AgCuCdSnS4 in I-4 | r²SCAN | B_0 65 GPa
Fe5Co6Al in P-3m1 | r²SCAN | B_0 200 GPa
TiNbAl2Ge2 in Amm2 | r²SCAN | B_0 129 GPa
wolframite InTaO4 in P2/c | r²SCAN | B_0 190 GPa; vs measured: bulk modulus 179 GPa (powder, X-ray diffraction under pressure)
ZrSnO3 in R-3 | r²SCAN | B_0 30 GPa
In2Ge2O7 in P21/c | r²SCAN | B_0 136 GPa
La6MoO12 in R-3 | r²SCAN+rVV10 | B_0 134 GPa
Pb2CdTeO6 in C2/c | r²SCAN | B_0 113 GPa